Computed values

KAlTe2 (P42/m), +3% biaxial strain in the (001) plane, other dimensions held; MACE-MPA-0+D3(BJ) (machine-learned potential); energy relative to the unstrained cell 4.446 meV/atom; mean in-plane stress, positive in tension 0.494 GPa
V2WAl intermetallic (P42/mmc); GGA-PBEsol; formation energy -0.12 eV/atom
rock-salt InN (Fm-3m); HSE; bulk modulus 193 GPa; vs experiment: bulk modulus 170 GPa
VS (F-43m); optPBE-vdW (remark: doubtful: it includes the strain energy of another functional's geometry); energy relative to the Pnma structure 282.2 meV/atom
BaSF (C2/m); HSE; volume 22.9 Å³/atom; vs experiment: volume 22.68 Å³/atom (293 K, diffraction)
CrCo2 intermetallic (Cm); MACE-MPA-0 (machine-learned potential); shear modulus (Hill average) 85.65 GPa; Young's modulus (Hill average) 226.6 GPa; Poisson's ratio (Hill average) 0.323; longitudinal speed of sound in a polycrystal 6.115 km/s; transverse speed of sound in a polycrystal 3.128 km/s; elastic Debye temperature 472.8 K
Ba4Ca2SnGeTe8 (C2/m); HSE; calculated band gap 2.08 eV
Zr4Au4AlGa3 (P-43m), +2% uniaxial strain along [001]; r²SCAN+SOC; volume 20.6 Å³/atom